Calculated properties

1. TiWN (P3m1): r2SCAN meta-GGA (remark: without LO-TO splitting) ω_max(Γ) 596 1/cm
2. AlSb (aluminum antimonide) (No. 216), +3.6% shear strain between [001] and [110]: DFT (PBEsol) calculated band-gap energy 0.9 eV; vs experiment: unstrained AlSb (F-43m): band gap = 1.6 eV (300 K)
3. AlB2-type vanadium diboride (No. 191), at 5 GPa: DFT (PBE) DOS within ~0.2 eV of E_F 0.400 states/eV per atom, ⟨v_F⟩ 4.940 10⁵ m/s
4. rock salt strontium selenide, -1.5% biaxial strain in the (001) plane: PET-OMat-S (machine-learned potential) directionally averaged lattice thermal conductivity κ_L at 300 K 14.02 W/(m K), κ_ph(300 K) perpendicular to the c axis 15.34 W/(m K), c-axis phonon thermal conductivity κ_ph at T = 300 K 11.39 W/(m K), isotopically pure lattice thermal conductivity κ_pure at 300 K, averaged over x, y and z 14.88 W/(m K)
5. B1 lithium bromide: GW (G₀W₀@PBE) calculated band-gap energy 7.4 eV; vs experiment: band gap = 7.6 eV (NaCl structure)
6. Ga2Y (No. 191): r2SCAN meta-GGA ΔE_f -0.8 eV atom⁻¹; vs experiment: formation enthalpy = -204 kJ/mol (give or take 0.024, by direct synthesis calorimetry)
7. Al2AsSb (No. 115), +1% biaxial strain in the (001) plane: PET-OMat-S (machine-learned potential) (remark: without LO-TO splitting) ω_max(Γ) 343 1/cm
8. CuPtRuNb (No. 99): DFT (PBEsol) frequency of the lowest Γ-point optical mode (negative values denote imaginary frequencies) 128.6 1/cm
9. cubic zinc telluride, -0.5% biaxial strain in the (110) plane: DFT (PBEsol) ρ 5.780 g/cm³, mean NN distance 2.619 Å, shortest bond length from Te to its first coordination sphere 2.619 Å, first-shell Te bond distance (max.) 2.623 Å, perpendicular strain ε_⊥ along the (110) normal 0.428 %; vs experiment: unstrained ZnTe (zincblende, F-43m): density = 5.636 g/cm³
10. Nb2Si2C3 (No. 139): r2SCAN meta-GGA volume per atom 11 Å³/atom
11. Na4Br3Cl (No. 221): DFT (PBE) hole effective mass m_h* harmonically averaged over directions 1.034 m₀
12. face-centered cubic palladium, +1.2% uniaxial strain along [001]: r2SCAN meta-GGA product of resistivity and electron mean free path in the ab plane 4.486 10⁻¹⁶ Ω m², ρ_0λ along c 4.464 10⁻¹⁶ Ω m², strain-induced change in total energy 0.437 meV atom⁻¹, uniaxial stress (+ tensile, − compressive) 0.832 GPa